Calculated properties

orthorhombic In2GaSb2As (010) surface [Imm2, #44], thickness t = 13.3 Å by DFT-PBEsol -> mean nearest-neighbour distance 2.620 Å, slab thickness d between the centres of the outermost atoms 11.44 Å, minimum atomic pair distance r_min 2.562 Å
trigonal ordered Cd0.5Hg0.5S (11-20) surface [P3m1, #156], thickness t = 8.3 Å by DFT-PBEsol -> E_vac − E_CBM 4.55 eV
rhombohedral ordered Mg0.8Zn0.2O [R-3m, #166] by DFT-PBE -> unit cell dimension a 3.021 Å, lattice parameter c 36.93 Å
K3NbO8 [I-42m], neutral K vacancy (8-fold site), 24-atom cell by DFT (LDA) -> total spin magnetic moment of the cell 1 Bohr magnetons, largest local spin magnetic moment μ_spin 0.119 Bohr magnetons
1T-SnSe2, 2D sheet, 5-layer stack by DFT (LDA) -> directionally averaged hole effective mass (harmonic mean) 1.087 m0
Heusler Co2MnGa [Fm-3m, #225] by DFT-PBEsol -> net magnetic moment μ 1.02 μ_B/atom [lab value: saturation moment per atom 1.01 μB (L21, spontaneous magnetisation at 4.2 or 5 K)]
hexagonal Y2O2S [P-3m1] by HSE06@PBE -> calculated E_gap 4.19 eV [lab value: band gap 4.8 eV]
NiAs-type AlAs [P63/mmc] by DFT-PBE (remark: doubtful) -> density of states within about 0.4 eV of the Fermi energy 0.216 states/eV per atom
hexagonal MoSeTe [P-6m2, #187], neutral V_Mo (next to 6 Se), 24-atom simulation cell, with respect to the elemental phases by rev-vdW-DF2 -> formation energy E_f 4.96 eV
rhombohedral ordered PbS0.5Se0.5 (11-20) surface [R-3m, #166], thickness t = 8.6 Å by DFT-PBE -> VBM depth below vacuum 4.75 eV
HfSSe, sheet by DFT (r2SCAN) -> VBM depth below vacuum 6.15 eV
Na2LiSbO4 [P-6m2], (11-20) surface, 9.0 Å film by DFT-PBEsol -> work function Φ 4.59 eV
rhombohedral LaAlO3 (11-20) surface, thickness t = 5.4 Å by DFT (r2SCAN) -> E_vac − E_CBM 1.77 eV
tetragonal Ni2B [I4/mcm, #140] by DFT (r2SCAN) -> density of states within about 0.4 eV of the Fermi energy 0.601 states/eV per atom
trigonal ordered MoSe0.5Te1.5 [P3m1, #156], neutral V_Mo (site 1 of 4), supercell size: 36 atoms by rVV10 -> mean outward NN displacement Δr around the defect -0.079 Å, largest displacement of a host atom 0.102 Å
monoclinic Ta2WPtSi3Ge [Pm, #6] by revPBE (remark: doubtful: it includes the strain energy of another functional's geometry) -> mixing energy relative to Ta2WPtSi4 and Ta2WPtGe4 in the Pm structure -7.471 meV/atom
CdZnO2 [P3m1], (11-20) surface, 16.8 Å film by DFT-PBEsol -> mean nearest-neighbour distance 1.994 Å, slab thickness d between the centres of the outermost atoms 15.66 Å, minimum atomic pair distance r_min 1.862 Å
zinc-blende GaSb [F-43m], Si substituting for Sb, 1 in 16 by DFT-PBEsol -> unit cell dimension a 6.072 Å, mean dopant-site bond length (CN = 4) 2.412 Å, ΔV/V (per-atom volumes) -1.968 %
cubic NiPt15 [Im-3m, #229] by DFT (r2SCAN) -> unit cell dimension a 7.843 Å
monoclinic ordered GaSe0.25S0.75 [Cm, #8], 2D sheet, layer number N = 1 by PBE0@PBE (remark: doubtful) -> E_vac − E_CBM 3.06 eV
tetragonal MnFe (101) surface [P4/mmm, #123], thickness t = 9.9 Å by DFT-PBEsol (remark: doubtful) -> mean nearest-neighbour distance 2.350 Å, slab thickness d between the centres of the outermost atoms 7.795 Å, minimum atomic pair distance r_min 2.329 Å
monoclinic ZrWN2O2 [Pc, #7] by HSE06@PBE -> calculated E_gap 1.95 eV
VMn3O8 [R-3m], sheet, 2 layers by PBE+D3(BJ) -> energy of cleavage 0.29 J m⁻²
triclinic ordered Cd0.6Hg0.2Zn0.2Te [P1, #1] by DFT-PBEsol -> heat of formation -0.33 eV atom⁻¹